Simulation summary

HSE06@PBE gives the (11-20) surface plane of ferroelectric lithium tantalate in R3c, no. 161 (t_film = 7.8 Å) an E_vac − E_CBM of 3.33 eV.
DFT (PBE) gives the (110) surface plane of CsCl-type nickel monoaluminide (t_film = 18.4 Å) a density of states N(E) averaged over approximately EF ± 0.2 eV of 0.470 states/eV per atom.
DFT (r2SCAN) gives a sheet of Ni2Ga2S4Br3Cl (remark: doubtful) a near-EF spin polarization of 35.05 %.
DFT (PBE) predicts that the (001) surface plane of orthorhombic FeB (iron monoboride) in Cmcm, no. 63 (t_film = 5.9 Å) has a net spin moment of 0.71 μB per atom.
revTPSS gives a neutral vacant Si site (8-fold site) in C49-titanium disilicide (30-site supercell) a density of states N(E) averaged over approximately EF ± 0.4 eV of 0.330 states/eV per atom.
optB88-vdW predicts that Bi substituting for Se (site 3 of 3) in TiSSe in P3m1 (1 in 12) (remark: doubtful: it includes the strain energy of another functional's geometry) has a ΔE_sub of 1.78 eV.
PBE+D2 predicts that the (110) surface plane of zincblende gallium nitride in F-43m, no. 216 (t_film = 11.0 Å) has an E_vac − E_CBM of 3.99 eV. In experiments on GaN (P63mc), the electron affinity is 4.1 eV (n-type).
r²SCAN+D3(BJ) gives a sheet of WMoS2Se2 in Cm (2 layers) a mean distance to the closest neighbouring atom of 2.444 Å, a separation of the outermost nuclei along the surface normal of 9.565 Å and an avg. interlayer spacing of 6.345 Å.
DFT (PBE) predicts that trigonal Sn2TiHfO8 in P3m1, no. 156 has a calculated band gap of 3.74 eV.
DFT (PBE) predicts that P substituting for O (next to 1 Zr) in Pb2ZrTiO6 in P4mm (8.33% P) has a cell parameter a of 5.636 Å, a cell length c of 4.946 Å, a mean shortest interatomic distance from the doping site of 2.594 Å and a volume change per atom of 10.16 %.
DFT-LDA predicts that the (11-20) surface of ZrMoN2 in P-6m2 (6.0 Å film) has a density of states N(E) averaged over approximately EF ± 0.2 eV of 0.887 states/eV per atom.
DFT (PBEsol) gives the (001) surface of InBi in P4/nmm (9.8 Å film) (remark: doubtful) a density of states N(E) averaged over approximately EF ± 0.2 eV of 0.324 states/eV per atom.
DFT (r2SCAN) predicts that monoclinic GaIn3PSbAs2 in Pm, no. 6 has a frequency of the highest optical mode at Γ in the computed cell of 312.2 cm^-1 and a ΔH_mix relative to In3GaPAs3 (Pmm2) and In3GaPSb3 (Pmm2) of 16.16 meV per atom.
DFT (r2SCAN) predicts that the (11-20) surface plane of rhombohedral In2NAs in R3m, no. 160 (t_film = 5.8 Å) has a calculated band gap of 0.43 eV.
DFT (PBEsol) gives rocksalt chromium nitride in Fm-3m, no. 225 (remark: not the ground state) an average volume per atom of 8.4 Å^3/atom. In the lab, CrN (Fm-3m) shows a volume of 8.92 Å³/atom (diffraction).
DFT (PBEsol) gives a neutral vacant Zn site in rhombohedral InGaZnO4 (IGZO) in R3m, no. 160 (28-site supercell) an average outward displacement of the defect's nearest neighbors of 0.154 Å and a greatest distance moved by any host atom of 0.181 Å.
revPBE gives the (001) surface plane of TiN (titanium nitride) (t_film = 4.2 Å) a density of states N(E) averaged over approximately EF ± 0.2 eV of 0.564 states/eV per atom.
DFT (PBEsol) predicts that the (010) surface plane of orthorhombic NiPdSi2 in Pmc21, no. 26 (t_film = 17.5 Å) has a work function of 4.38 eV.
DFT (PBEsol) predicts that monoclinic Nb2LiNaO6 in C2/c, no. 15 (remark: doubtful) has a me* of 3.98 m_0.
DFT (r2SCAN) gives the (110) surface plane of galena (lead(II) sulfide) (t_film = 6.4 Å) a work function of 4.36 eV. In the lab, PbS (Fm-3m) shows a work function of 4.8 eV.
DFT (PBEsol) predicts that the (110) surface plane of Ge (germanium) (10.1-Å-thick slab passivated with hydrogen) has an E_surf with the bulk solid and H2 molecules as reference states of 0.375 J m-2.
PET-MAD-S 1.6 (machine-learned potential) predicts that Pt3Al in I4/mcm has an average volume per atom of 14.8 Å^3/atom.
DFT (PBEsol) predicts that a 2D sheet of SnZnI2Br4 (remark: doubtful: the cell and its end members may not have kept one structure) has an E_mix (reference: ZnSnBr6 and ZnSnI6 sheets of the same type) of 4.195 meV per atom.
r²SCAN+D3(BJ) gives the (100) surface plane of tetragonal PdHf2 in I4/mmm, no. 139 (t_film = 4.9 Å) (remark: doubtful: it includes the strain energy of another functional's geometry) a surface energy σ of 2.53 J m-2.